{"compound": "Li3N", "space_group": "Pm-3m", "method": "DFT-HSE06", "calculated band gap [eV]": 1.7, "lab value": "Li3N (hexagonal alpha-Li3N, P6/mmm): band gap 2.18 eV (single crystal, optical measurement)"}
{"compound": "Hf4N4TiZr", "space_group": "P2/m", "method": "DFT-PBEsol", "calculated band gap [eV]": 0.0}
{"compound": "As5BGa4", "space_group": "I-4m2", "system": "under uniaxial strain of +2% in the [100] direction", "method": "DFT-HSE06", "calculated band gap [eV]": 1.0}
{"compound": "Au3Ba2O6Sr", "space_group": "C2/m", "method": "HSE03", "remark": "doubtful: the run may have ended in a false, metastable or unconverged electronic or spin state", "calculated band gap [eV]": 0.0}
{"compound": "TaW2Nb", "space_group": "F-43m", "method": "DFT (LDA)", "calculated band gap [eV]": 0.0}
{"compound": "Nb2Se6Sn", "space_group": "P-3m1", "method": "HSE06+D3(BJ)", "calculated band gap [eV]": 0.0}
{"compound": "NbSe4Ti", "space_group": "P2/m", "system": "+2% isotropic strain within the (001) plane", "method": "LDA (VWN)", "calculated band gap [eV]": 0.0}
{"compound": "Cr3IrN", "space_group": "Pm-3m", "method": "PBEsol+SOC", "calculated band gap [eV]": 0.0}